{"formula": "MgCd2ZnO4", "sg": "No. 8", "case": "N_O (site 6 of 8), 12.5% N doping", "xc": "MS-B86bl", "net spin moment of the cell [μB]": 1, "largest spin moment on one atom [μB]": 0.516}
{"formula": "Mn2Cr3FeO8", "sg": "No. 166", "case": "Fe_Mn⁰, 28-atom simulation cell, with respect to the elemental phases", "xc": "r²SCAN+rVV10", "remark": "doubtful: the run may have ended in a false, metastable or unconverged electronic or spin state", "defect formation energy [eV]": 1.60}
{"formula": "Hf4SnSe8Te2", "sg": "No. 156", "case": "As_Te (site 1 of 2), 1 of 6 replaced", "xc": "rVV10", "density of states within about 0.4 eV of the Fermi level [states/eV per atom]": 0.182}
{"formula": "Ba2Ir3AgSn4", "sg": "No. 115", "xc": "hybrid DFT (HSE06)", "density of states within about 0.4 eV of the Fermi level [states/eV per atom]": 0.568}
{"formula": "ScSeS", "sg": "No. 2", "case": "(110) face, 11.5 Å slab", "xc": "r²SCAN+SOC", "remark": "doubtful: it includes the strain energy of another functional's geometry", "surface energy [J/m2]": 0.66}
{"formula": "HfPtS3Se", "case": "P substituting for Se in a sheet, 25% P", "xc": "r²SCAN+D3(BJ)", "remark": "doubtful", "ionization energy [eV]": 6.44}
{"formula": "ScHf2Co4Si4", "sg": "No. 12", "case": "Hf_Co⁰, 33-atom simulation cell", "xc": "DFT (PBEsol)", "remark": "doubtful: it relaxed to a cell whose proportions differ from the given one's by over 8%", "density of states within about 0.4 eV of the Fermi level [states/eV per atom]": 0.570}
{"formula": "VF3", "sg": "Pm-3m", "case": "neutral F vacancy, 32-atom cell", "xc": "DFT (r2SCAN)", "remark": "doubtful", "density of states within about 0.4 eV of the Fermi level [states/eV per atom]": 0.332}
{"formula": "WRu5Al4", "sg": "No. 123", "xc": "DFT (r2SCAN)", "density of states within about 0.2 eV of the Fermi level [states/eV per atom]": 0.705}
{"formula": "CaIr2RhAl4", "sg": "No. 166", "xc": "DFT (r2SCAN)", "lattice constant a [Å]": 4.204, "lattice constant c [Å]": 26.23, "density [g/cm³]": 7.887, "mean distance to the nearest neighbour [Å]": 2.572, "shortest distance between two atoms [Å]": 2.431}
{"formula": "InAl2P3", "sg": "No. 146", "case": "V_P⁰ (site 4 of 4), 48-atom simulation cell, with respect to the elemental phases", "xc": "optB86b-vdW", "remark": "doubtful: it includes the strain energy of another functional's geometry", "defect formation energy [eV]": 3.74}
{"formula": "TiV2N", "sg": "No. 129", "case": "neutral antisite vanadium on the titanium sublattice, 32-atom simulation cell, with respect to the elemental phases", "xc": "DFT (PBEsol)", "defect formation energy [eV]": 1.15}
{"formula": "RhZn2Ga", "sg": "No. 11", "xc": "DFT (PBEsol)", "remark": "without LO-TO splitting", "top optical phonon [cm-1]": 264}
{"formula": "HgZnS2", "sg": "No. 115", "case": "Cd_Hg, 1 of 8 replaced", "xc": "DFT (r2SCAN)", "lattice constant a [Å]": 3.962, "lattice constant c [Å]": 5.742, "mean distance from the doped site to its 4 nearest neighbours [Å]": 2.530, "change in volume per atom [%]": -0.132}
{"formula": "powellite (calcium molybdate)", "xc": "DD-PBE0", "calculated widest gap near the Fermi level [eV]": 5.815, "calculated gap between filled and empty levels [eV]": 5.815, "measured": "band gap = 3.87 eV (powder, optical band gap)"}
{"formula": "Cu4In4Se5S3", "sg": "No. 44", "xc": "PET-MAD-S 1.6 (machine-learned potential)", "bulk modulus [GPa]": 62}